DFT results

the manganese selenide Mn$_{3}$Se$_{4}$ (No. 227) (with the lattice vectors of Ni$_{3}$Se$_{4}$) was studied in DFT-LDA, where its average DOS within approximately ±0.4 eV of the Fermi level equals 0.919 states/eV per atom, its spin polarization near the Fermi level equals -52.68 % and its highest spin moment of any atom equals 3.482 μB.

the lanthanum iron oxide LaFeO$_{3}$ (No. 167) (parallel (FM) spin order) was studied in GGA-PBEsol, where its average DOS within approximately ±0.4 eV of the Fermi level equals 0.549 states/eV per atom, its spin polarization near the Fermi level equals -62.88 % and its highest spin moment of any atom equals 2.594 μB. Measurements on LaFeO3 (orthorhombic perovskite, Pnma) find an ordered moment of 4.6 μB (for Fe).

Within rVV10, CO$_{2}$ (No. 225) (at a pressure of 6 GPa) is found to have an average DOS within approximately ±0.4 eV of the Fermi level of 0.730 states/eV per atom and a relative enthalpy ΔH vs. the Cmce polymorph of 3330 meV/atom.

Within r²SCAN, TaSi$_{7}$C$_{8}$ (No. 156) is found to have an average DOS within approximately ±0.4 eV of the Fermi level of 0.105 states/eV per atom.

Zr$_{2}$IrCo intermetallic (No. 166) was studied in r²SCAN, where its average DOS within approximately ±0.4 eV of the Fermi level equals 0.501 states/eV per atom, its G$_{Hill}$ equals 61.32 GPa, its Hill-averaged Young's modulus equals 164.2 GPa, its elastic constant C$_{11}$ equals 254.3 GPa, its elastic constant C$_{12}$ equals 129.6 GPa and its elastic constant C$_{13}$ equals 125.3 GPa.

Mg3Y3RhCuZn (P-62c) (+2.25% shear strain between [1-100] and [11-20]) was studied in GGA-PBEsol, where its average DOS within approximately ±0.4 eV of the Fermi level equals 0.718 states/eV per atom, its E$_{strained}$ − E$_{unstrained}$ equals 0.801 meV/atom and its shearing stress (τ) equals 0.559 GPa.

Mn$_{4}$CoNi$_{15}$ intermetallic (No. 123) was studied in r²SCAN, where its average DOS within approximately ±0.4 eV of the Fermi level equals 0.695 states/eV per atom, its spin polarization near the Fermi level equals -42.65 % and its highest spin moment of any atom equals 3.598 μB.

Within r²SCAN, Zr2TiV6Mn3 (Immm) (+1% uniaxial strain along [001], other dimensions held) is found to have an average DOS within approximately ±0.4 eV of the Fermi level of 1.008 states/eV per atom, an E$_{strained}$ − E$_{unstrained}$ of 1.387 meV/atom and a stress along the uniaxial loading direction (positive for tension) of 2.928 GPa.